Calculated properties

compound & space group & case & method & remark & theoretical smallest valence-to-conduction band gap at the same k-point [eV] & experiment \\
\hline
TaSbO5 & I4mm & at 3 GPa & GGA-PBE & - & 1.960 & - \\
SnSiGe$_2$ & #122 & (001) plane strained biaxially by -3%, remaining dimensions unchanged & GGA-PBEsol & - & 0.498 & - \\
aluminum oxyiodide (AlOI) & #59 & - & HSE06@PBE & - & 3.074 & - \\
Cd$_2$ZnSe$_3$ & #119 & (001) plane strained biaxially by +2% & GLLB-SC & - & 1.548 & unstrained Cd2ZnSe3 (alloy, P63mc): band gap = 1.99 eV (295 K, photoluminescence) \\
strontium lanthanum gallate (SrLaGaO$_4$) & #107 & (110) plane strained biaxially by -1.5% & PBE+D3 & - & 3.510 & - \\
Ba$_3$ZrHf$_2$O$_9$ & #65 & - & GGA-PBEsol & - & 3.498 & - \\
cadmium pyrovanadate (Cd$_2$V$_2$O$_7$) & #12 & - & r²SCAN & - & 3.036 & - \\
In$_3$GaTe$_4$ & #97 & - & GGA-PBE & doubtful: the gap is so narrow that the bands may be crossed or inverted & 0.186 & - \\